According to HSE06+D3(BJ), laitakarite (Bi4Se3) (-1.5% uniaxial strain along [1-100]) has an average volume per atom of 29 Å³/atom. Experiment gives unstrained Bi4Se3 (R-3m) a volume of 30.08 Å³/atom (diffraction).

At the rSCAN level, AgCu [Pm-3m] shows an average volume per atom of 14 Å³/atom.

According to DFT (r2SCAN), monoclinic ordered ZnS0.25Se0.25Te0.5 [Cm, no. 8] (+3% uniaxial strain along [010]) has an average volume per atom of 25 Å³/atom.

At the rSCAN level, tetragonal Mg2ScSn [P4/mmm, no. 123] shows an average volume per atom of 22 Å³/atom.